We ran DFT (PBEsol) on rutile tungsten(IV) oxide and found that its volume is 10.9 Å³/atom. When WO2 (P21/c) is measured, the volume is 11.09 Å³/atom (diffraction).

When Ag [R-3m] is calculated with SCC-DFTB (tight binding), the volume is 19.3 Å³/atom. As measured, Ag (Fm-3m) has a volume of 16.87 Å³/atom (diffraction).

We ran PBE+D3 on Mg8As4BrCl3 [R-3m] and found that its volume is 22.0 Å³/atom.

When ordered Si0.125Ge0.875 [P-43m] is calculated with AM05, the volume is 22.8 Å³/atom.

We ran DFT (PBE) on Ge2Si3C3Sn2 [R3m] and found that its volume is 17.2 Å³/atom.

When ordered Sn0.5Ge0.5S0.5Se0.5 [Pm] is calculated with DFT-LDA, the volume is 22.5 Å³/atom.

When Nowotny–Juza lithium zinc phosphide is calculated with DFT (PBE), the volume is 15.8 Å³/atom. Experimentally, it has a volume of 16.08 Å³/atom (diffraction).

We ran DFT (PBEsol) on InGa2PSb2 [Cm] and found that its volume is 27.3 Å³/atom.

We ran DFT (PBE) on hexagonal close-packed nickel and found that its volume is 10.9 Å³/atom. As measured, Ni (Fm-3m) has a volume of 10.94 Å³/atom (diffraction).

When PtPdGeSi [Pmn21] is calculated with SevenNet-l3i5 (machine-learned potential), the volume is 16.1 Å³/atom.

When hexagonal lanthanum sesquioxide [P-3m1] is calculated with SevenNet-0 (machine-learned potential), the volume is 16.6 Å³/atom. Measurements on La2O3 (Ia-3) find a volume of 18.62 Å³/atom (diffraction).

When W2Co2BAs [Pmn21] is calculated with DFT (PBEsol), the volume is 11.6 Å³/atom.

We ran PET-OMAD-S (machine-learned potential) on NbAl12 [Im-3] and found that its volume is 16.9 Å³/atom.

We ran GFN1-xTB (tight binding) on ordered PbTe0.5Se0.5 [P4/mmm] and found that its volume is 28.2 Å³/atom.

When Au2O3 (gold sesquioxide) [Fdd2] is calculated with MACE-MPA-0 (machine-learned potential), the volume is 14.1 Å³/atom. Measurements on Au2O3 (Fdd2) find a volume of 12.95 Å³/atom (diffraction).

When GaAl2N3 [Cm] is calculated with DFT (PBEsol), the volume is 10.8 Å³/atom.

We ran MACE-MPA-0 (machine-learned potential) on Sc4CN3 [Pm-3m] and found that its volume is 12.0 Å³/atom.

We ran SevenNet-0 (machine-learned potential) on WTiC2 [P-6m2] and found that its volume is 12.2 Å³/atom.

We ran PBE+D3 on ordered Cd0.5Hg0.5Te [P-4m2] and found that its volume is 35.5 Å³/atom.

We ran PBE+D3(BJ) on WS2 (tungsten(IV) sulfide) [P63/mmc] and found that its volume is 17.4 Å³/atom. Experiment gives it a volume of 17.68 Å³/atom (diffraction).

When AgCuAl3 [P3m1] is calculated with PET-MAD-S 1.6 (machine-learned potential), the volume is 16.2 Å³/atom.

We ran DFT (r2SCAN) on Si7C [Cm] and found that its volume is 17.8 Å³/atom.

When LaFe2Ir2As12 [C2/m] is calculated with PET-OMat-S (machine-learned potential), the volume is 18.1 Å³/atom.

When ordered Ga0.5In0.5ScO3 [R3] is calculated with DFT (PBEsol), the volume is 11.4 Å³/atom.